Simulation summary

At the r2SCAN+rVV10 level, Y2ZnO2Cl4 in P-4m2 shows a volume of 19.8 Å³/atom. According to r2SCAN, NaLuO2 in I41/amd has a volume of 12.8 Å³/atom. At the r2SCAN level, BaZnPb in P63/mmc shows a volume of 33.0 Å³/atom. In experiments on it, the volume is 32.34 Å³/atom (diffraction). At the PBE level, tetragonal AgCa2O10Ta3 in P4/mmm shows a volume of 14.4 Å³/atom. According to r2SCAN+rVV10, monoclinic Br6K2Sn in Pc has a volume of 35.0 Å³/atom. According to r2SCAN+rVV10, monoclinic AlBCu2S4 in Pc has a volume of 16.0 Å³/atom. At the r2SCAN level, orthorhombic Cr2Ge2V in Pbcm shows a volume of 15.0 Å³/atom. At the r2SCAN+D4 level, orthorhombic CuS3Ta in Pnma shows a volume of 19.6 Å³/atom. In the lab, CuS3Ta (Pnma) shows a volume of 19.80 Å³/atom (diffraction). At the r2SCAN+rVV10 level, quartz (O2Si) in P3221 shows a volume of 12.3 Å³/atom. Experimentally, it has a volume of 12.58 Å³/atom (298 K, diffraction). According to r2SCAN+rVV10, Cs4ZnSbCl3 in P3m1 has a volume of 38.7 Å³/atom. According to r2SCAN+rVV10, orthorhombic RbOH·3H2O in Amm2 has a volume of 9.7 Å³/atom. At the r2SCAN+rVV10 level, tetragonal KNbTe4Tl2 in I-42m shows a volume of 36.0 Å³/atom. At the r2SCAN level, monoclinic Bi2Li8O7 in C2/m shows a volume of 11.8 Å³/atom. According to r2SCAN, cubic Co4MgPr in F-43m has a volume of 15.1 Å³/atom. At the r2SCAN level, monoclinic CsOTl in C2/m shows a volume of 28.6 Å³/atom. At the r2SCAN+rVV10 level, Cs2CuSbCl6 in Fm-3m shows a volume of 27.4 Å³/atom. At the r2SCAN level, monoclinic AsOsTe in P21 shows a volume of 20.1 Å³/atom. At the PBE level, TiTaCo2 in Fm-3m shows a volume of 13.9 Å³/atom. At the r2SCAN level, hexagonal Bi2Pt4Sn3 in P63/mmc shows a volume of 23.6 Å³/atom. According to r2SCAN+rVV10, ilmenite NaSbO3 in R-3 has a volume of 12.8 Å³/atom. In experiments on it, the volume is 12.92 Å³/atom (diffraction). According to r2SCAN, cubic Ge6Pt7Y4 in Im-3m has a volume of 18.1 Å³/atom. According to HSE06, tetragonal CdCu2O2 in P41212 has a volume of 14.2 Å³/atom. At the r2SCAN level, Mn3O4 in I41/amd shows a volume of 11.1 Å³/atom. Experiment gives Mn3O4 (I41/amd) a volume of 11.16 Å³/atom (diffraction). At the r2SCAN+rVV10 level, tetragonal Br6Rb2Zr in I4/m shows a volume of 33.1 Å³/atom. According to PBE, orthorhombic Be2CaN2 in Pnma has a volume of 9.3 Å³/atom. Experimentally, Be2CaN2 (I4/mcm) has a volume of 10.64 Å³/atom (diffraction). According to r2SCAN, ZrNi4Al8 in I4/mmm has a volume of 13.9 Å³/atom. According to r2SCAN, tetragonal AsTeY in P4/nmm has a volume of 25.2 Å³/atom. At the r2SCAN+rVV10 level, tetragonal Te4Zr5 in I4/m shows a volume of 25.1 Å³/atom. In experiments on it, the volume is 24.74 Å³/atom (293 K, diffraction). At the PBE level, tetragonal AcPuSn in I4/mmm shows a volume of 33.9 Å³/atom. At the r2SCAN+rVV10 level, tetragonal AgNi4RbSe4 in P4/mmm shows a volume of 18.9 Å³/atom. At the r2SCAN level, rhombohedral BC2Li5 in R-3m shows a volume of 9.0 Å³/atom. At the r2SCAN level, orthorhombic HgPd in Imma shows a volume of 17.6 Å³/atom. Measurements on HgPd (P4/mmm) find a volume of 16.91 Å³/atom (diffraction).